compound & symmetry & system & experiment & theory & remark & mean atomic volume [Å3/atom] \\
\hline
RbYIn2F6 & R3 & at 6 GPa & - & PET-OMat-S (machine-learned potential) & - & 17.9 \\
In3GaP3Bi & Cm & - & - & DFT-HSE06 & - & 26.9 \\
Zr2TiSSe5 & Cm & 1 GPa & - & BEEF-vdW & - & 24.5 \\
AgCN & R3m & - & - & r²SCAN+D3(BJ)-ATM & doubtful: it relaxed to a cell whose proportions differ from the given one's by over 8% & 17.3 \\
CuGa2AsS2 & I-4m2 & -2% [100] uniaxial strain & - & DFT-HSE06 & - & 20.1 \\
LaMnSi3 & I4mm & - & - & LAK & - & 17.7 \\
ReO3-type CaZrF6 & - & - & - & DFT-r2SCAN & - & 19.4 \\
wurtzite AlSb & P63mc & -0.75% biaxial strain in the (0001) plane & unstrained AlSb (F-43m): volume = 28.86 Å³/atom (diffraction) & DFT (LDA) & - & 28.1 \\
GdSnN & P4/nmm & - & - & DFT-PBEsol & - & 21.2 \\
CdSnSSe & P-6m2 & - & - & DFT-HSE06 & - & 24.1 \\
ordered Ga0.8Al0.2P0.6As0.4 & Imm2 & - & - & DFT-PBEsol & - & 21.2 \\
ordered In0.25Ga0.75P0.25Sb0.75 & P3m1 & - & - & r²SCAN+rVV10 & - & 27.8 \\
MgCdSn2O6 & R3 & - & - & MACE-MPA-0 (machine-learned potential) & - & 12.2 \\
K2NaLuF6 & I4/m & - & - & r²SCAN+SOC & - & 15.9 \\
BaS3 & Aea2 & - & BaS3 (P21212): volume = 24.16 Å³/atom (diffraction) & DFT-r2SCAN & - & 28.5 \\
Cr2Co & Fd-3m & - & - & AM05 & - & 11.0 \\